Calculated properties

- rhombohedral HfTiGe₂ (R-3m, #166): SCAN enthalpy of formation -0.60 eV/atom
- tetragonal CdFe₄P₄S (I4/mmm, #139): MACE-MPA-0 (machine-learned potential) enthalpy of formation 0.10 eV/atom
- TaS2, sheet: DFT (PBE) electronic DOS in a window of about ±0.2 eV centered on the Fermi energy 0.516 states/eV per atom, average in-plane Young's modulus of the sheet 90.74 N/m
- cubic MoAu₇ (Fm-3m, #225): DFT (PBEsol) volume per atom 17.1 Å³ per atom
- orthorhombic HfZr₃O₈ (Pmm2, #25), under biaxial strain of -3% in the (001) plane: DFT (PBEsol) hole effective mass (harmonic mean over directions) 1.091 mₑ, E_strained − E_unstrained 38.64 meV/atom, mean in-plane stress σ_∥ (positive = tensile) -19.07 GPa
- trigonal PbZrNAs (P3m1, #156), pressure: 1 GPa: DFT (r2SCAN) calculated E_gap 0.00 eV
- trigonal ScGaN₂ (P3m1, #156): DFT (PBE) m_e* 0.27 mₑ
- 3R-MoSSe (R3m): PBE+D3(BJ) volume per atom 18.3 Å³ per atom
- rhombohedral MnPd (R-3m, #166): DFT (PBE) (remark: not the ground state) electronic DOS in a window of about ±0.2 eV centered on the Fermi energy 0.716 states/eV per atom, mean Fermi speed 4.902 10⁵ m/s, spin polarisation near the Fermi level -54.25 %, largest atomic spin magnetic moment 3.779 Bohr magnetons; vs lab value: MnPd (P4/mmm): ordered moment 4.4 μB (for Mn, neutron diffraction)
- rhombohedral Ge₃Si₃N₈ (R-3m, #166), +2.4% strain along the [0001] axis, no transverse cell relaxation: DFT (PBEsol) average nearest-neighbor distance ⟨d_NN⟩ 1.898 Å, minimum first-shell distance around Ge 1.879 Å, longest Ge bond length in the first coordination shell 1.979 Å
- trigonal Hf₂MoN₃ (P-3m1, #164), keeping the Ti₂MoN₃ lattice: DFT (r2SCAN) average nearest-neighbor distance ⟨d_NN⟩ 2.129 Å, avg. NN distance at the Hf site (6 neighbors) 2.136 Å
- t-HfO₂: DFT (PBE) calculated direct gap E_g,dir 4.756 eV; vs lab value: HfO2 (phase not stated): smallest direct gap 5.9 eV
- hexagonal Sn₃Si (P6₃mc, #186): PET-OMat-S (machine-learned potential) volume per atom 32.3 Å³ per atom
- 2H-WSe₂, under biaxial strain of -1.6% in the (0001) plane: PBE+D3(BJ) lowest zone-center optical phonon frequency (negative if imaginary) 28.06 1/cm, mean high-frequency relative permittivity 13.10, directionally averaged long-wavelength refractive index 3.619; vs lab value: unstrained WSe2 (P63/mmc): refractive index 4.5
- trigonal GaIn₂P₂As (P3m1, #156): DFT (LDA) hole effective mass (harmonic mean over directions) 0.090 mₑ
- rhombohedral MnFe₃ (R-3m, #166), under biaxial strain of -1% in the (11-20) plane: PET-OMat-S (machine-learned potential) E_strained − E_unstrained 2.300 meV/atom, mean in-plane stress σ_∥ (positive = tensile) -3.453 GPa
- rhombohedral CdPbSSe (R3m, #160): DFT (r2SCAN) (remark: doubtful: it includes the strain energy of another functional's geometry) enthalpy of formation -0.58 eV/atom
- GeSi3 (Pmn21), +0.75% biaxial strain in the (001) plane: DFT (PBEsol) (remark: without LO-TO splitting) highest optical phonon frequency at Γ 487 1/cm; vs lab value: Si0.75Ge0.25 (diamond-type random alloy, Fd-3m): highest zone-centre phonon 502 cm⁻¹ (film, 300 K, Raman scattering)
- Mo2S3Se (P21/m): LDA (VWN) (remark: doubtful: it includes the strain energy of another functional's geometry) total-energy difference E − E(ordered Pmm2) -0.716 meV/atom
- monoclinic Ca₆AuGa (C2/m, #12): PET-OMAD-S (machine-learned potential) bulk modulus B 24 GPa
- trigonal BaSrMg₄Sb₄ (P-3m1, #164): PET-MAD-S 1.6 (machine-learned potential) single-crystal elastic constant C44 28.53 GPa
- monoclinic MoSeTe (Pm, #6), +1% strain applied along the [001] axis: HSE06@PBE calculated direct gap E_g,dir 1.237 eV
- orthorhombic ScNbSi₂ (Pmn2₁, #31), under biaxial strain of +2.4% in the (010) plane: PET-MAD-S 1.6 (machine-learned potential) E_strained − E_unstrained 15.08 meV/atom, mean in-plane stress σ_∥ (positive = tensile) 5.787 GPa
- fcc Fe (Fm-3m): DFT (PBE) (remark: not the ground state) net magnetization 1.06 μB/atom; vs lab value: Fe (fcc, Fm-3m): saturation moment per atom 2.5 μB (film, metastable fcc, epitaxial, high-spin, lattice constant 3.65 A)